{"compound": "51R-silicon carbide", "observed": "volume = 10.34 Å³/atom (51-layer polytype, diffraction)", "method": "PET-MAD-S 1.6 (machine-learned potential)", "V/N [Å^3/atom]": 10.4}
{"compound": "rhombohedral Ge4HfN8Si", "space_group": "R3m", "system": "(10-10) in-plane biaxial strain of +1.6%", "method": "GGA-PBEsol", "V/N [Å^3/atom]": 10.5}
{"compound": "cubic Fe7Ni", "space_group": "Im-3m", "system": "(111) in-plane biaxial strain of +1.6%", "method": "EAM (force field)", "V/N [Å^3/atom]": 11.7}
{"compound": "4H-Ge", "space_group": "P63/mmc", "system": "-1.5% biaxial strain in the (10-10) plane", "observed": "unstrained Ge (Fd-3m): volume = 22.64 Å³/atom (298 K, diffraction)", "method": "GFN1-xTB (tight binding)", "V/N [Å^3/atom]": 24.0}